Task: estimate the r2SCAN result for Ni5Ta [Cmmm, orthorhombic].
Answer: ρ_calc 11.43 g/cc, average nearest-neighbor distance 2.493 angstrom, a-axis lattice constant 3.596 angstrom, lattice parameter b 10.61 angstrom, unit cell dimension c 3.615 angstrom and Ta-site bond length averaged over the 12 nearest neighbours 2.545 angstrom

Task: estimate the rev-vdW-DF2 result for La3ZnCdSn2 [Imm2] (remark: doubtful: it includes the strain energy of another functional's geometry).
Answer: enthalpy of formation -0.62 eV atom⁻¹

Task: estimate the PBEsol result for hexagonal C40 TiSi2.
Answer: average volume per atom 13.8 Å³/atom
As measured, TiSi2 (Fddd) has a volume of 14.14 Å³/atom (diffraction).

Task: estimate the PBEsol result for IrBa [P63/mmc, hexagonal].
Answer: c-axis resistivity scaling figure of merit (ρ_0λ) 7.245 10⁻¹⁶ Ω m²

Q: What does PBEsol give for HfIrCoIn [Imm2]?
A: The magnetic moment is 0.25 μB/atom.

Q: What does PBEsol give for AgCuRbFrTe2 [C2/m, monoclinic]?
A: The K_0 is 30 GPa.

Q: What does r2SCAN give for PbMg2GeP4 [I-4, tetragonal]?
A: The electron effective mass is 0.40 mₑ.

Q: What does HSE06 give for TaHfWMo [P4mm]?
A: The enthalpy of formation is 0.05 eV atom⁻¹.

Task: estimate the SCAN0 result for InB2N3 [P3m1, trigonal].
Answer: calculated lowest direct bandgap 2.039 eV

Task: estimate the PBEsol result for KBTiO4 [I-4] (remark: doubtful: two programs disagree under PBEsol).
Answer: electron effective mass 3.94 mₑ

Q: What does DD-r²SCANH give for rock-salt SrS [Fm-3m]?
A: The calculated bandgap energy is 4.16 eV.
Experimentally, SrS (Fm-3m) has a band gap of 4.1 eV (298 K).

Q: What does PBEsol give for ZnCu3 [P-6m2, hexagonal]?
A: The ρλ figure of merit for basal-plane transport is 7.299 10⁻¹⁶ Ω m² and the c-axis resistivity scaling figure of merit (ρ_0λ) is 7.380 10⁻¹⁶ Ω m².

Task: estimate the r2SCAN result for Sn2ZnBeP2As2 [P1, triclinic] (remark: doubtful).
Answer: electron effective mass 0.24 mₑ

Q: What does BEEF-vdW give for ordered Ta1.5Nb0.5V3Al [R3m, rhombohedral]?
A: The electronic DOS in a window of about ±0.4 eV centered on the Fermi energy is 1.126 states/eV per atom and the mixing enthalpy with respect to R-3m Nb2V3Al and R-3m Ta2V3Al is 0.168 meV atom⁻¹.

Task: estimate the MACE-MPA-0 (machine-learned potential) result for Mo3NbTa [R3m, rhombohedral].
Answer: modulus of rigidity (Hill average) 97.88 GPa, Hill-averaged Young's modulus 263.4 GPa, elastic stiffness c11 407.3 GPa, elastic stiffness c12 209.6 GPa, elastic stiffness c13 237.1 GPa and elastic stiffness c33 374.3 GPa

Q: What does r2SCAN give for ordered CaSe0.75Te0.25 [I4/mmm, tetragonal]?
A: The static k value is 12.1.

Q: What does r2SCAN give for GeSe2O6 [P21/c, monoclinic]?
A: The a-axis lattice constant is 5.068 angstrom, the lattice parameter b is 6.878 angstrom, the unit cell dimension c is 8.831 angstrom, the ρ_calc is 4.255 g/cc, the average nearest-neighbor distance is 1.734 angstrom and the lattice angle β of the conventional cell is 124.1 deg.
As measured, it has a density of 4.336 g/cm³ (α, monoclinic, single crystal, X-ray density from lattice parameters).

Q: What does LDA (VWN) give for AlPt2Co2 [C2/m, monoclinic]?
A: The magnetic moment is 0.61 μB/atom.

Q: What does HSE06 give for Cu2Mg2Ba [I4/mmm, tetragonal] (uniaxially strained by +1.5% along [001], zero transverse strain) (remark: without LO-TO splitting)?
A: The highest phonon wavenumber at q = 0 (without LO–TO splitting) is 219 1/cm.

Q: What does PBEsol give for CrHf2N3 [Immm, orthorhombic] (+1.5% isotropic strain within the (001) plane)?
A: The average volume per atom is 10.8 Å³/atom.

Task: estimate the PBEsol result for Y4CaSe7 [Cm, monoclinic].
Answer: calculated bandgap energy 0.65 eV

Task: estimate the r2SCAN result for Nb3B4 [Immm].
Answer: a-axis lattice constant 3.145 angstrom, lattice parameter b 3.302 angstrom, unit cell dimension c 14.10 angstrom, ρ_calc 7.304 g/cc and average nearest-neighbor distance 2.071 angstrom
Experiment gives it a = 3.137, b = 3.305, c = 14.82 Å (diffraction, on the paper's own axes) and a density of 7.32 g/cm³ (X-ray).

Q: What does PBEsol give for RhCu2Ir2 [C2/m, monoclinic] (remark: doubtful: it relaxed to a cell whose proportions differ from the given one's by over 8%)?
A: The min. optical phonon freq. at Γ (imag. as negative) is 59.53 1/cm.

Q: What does HSE06 give for ordered Cd0.75Zn0.25Se0.75Te0.25 [Cm, monoclinic]?
A: The calculated bandgap energy is 1.33 eV.

Task: estimate the PET-OMat-S (machine-learned potential) result for ordered CsLiCdTe0.5Se1.5 [C2, monoclinic].
Answer: modulus of rigidity (Hill average) 10.45 GPa, Hill-averaged Young's modulus 26.59 GPa, maximum phonon frequency at Γ (simulation cell) 304.3 1/cm, mixing enthalpy with respect to I-4m2 CsLiCdTe2 and I-4m2 CsLiCdSe2 5.718 meV atom⁻¹, Voigt-Reuss-Hill Poisson ratio ν_VRH 0.273 and longitudinal sound speed in the polycrystalline material 2.686 km s⁻¹

Task: estimate the MACE-MPA-0 (machine-learned potential) result for ZnRhSr2 [R3m, rhombohedral].
Answer: enthalpy of formation -0.37 eV atom⁻¹

Task: estimate the HISS result for Na2MoBr6 [R-3] (-4.5% uniaxial strain along [11-20], other dimensions held).
Answer: magnetic moment 0.22 μB/atom

Q: What does DD-r²SCANH give for SiO2 [C2221] (at 6 GPa)?
A: The calculated lowest direct bandgap is 10.45 eV.
When SiO2 (P42/mnm) at ambient pressure is measured, the optical gap is 8.75 eV (single crystal, 290 K, optical absorption threshold).

Task: estimate the LDA result for AuLiTe [F-43m, cubic].
Answer: average volume per atom 21.2 Å³/atom

Task: estimate the r²SCAN+D3(BJ) result for 2H-NbSe2 (+4.5% isotropic strain within the (0001) plane).
Answer: min. optical phonon freq. at Γ (imag. as negative) 18.02 1/cm

Q: What does PET-MAD-S 1.6 (machine-learned potential) give for Ta2TiSi2 [P4/mbm, tetragonal]?
A: The K_0 is 169 GPa.

Task: estimate the PBEsol result for FeAlSr6O2 [Fm-3m, cubic] (remark: doubtful).
Answer: electronic DOS in a window of about ±0.4 eV centered on the Fermi energy 0.973 states/eV per atom and largest atomic spin magnetic moment 2.760 Bohr magnetons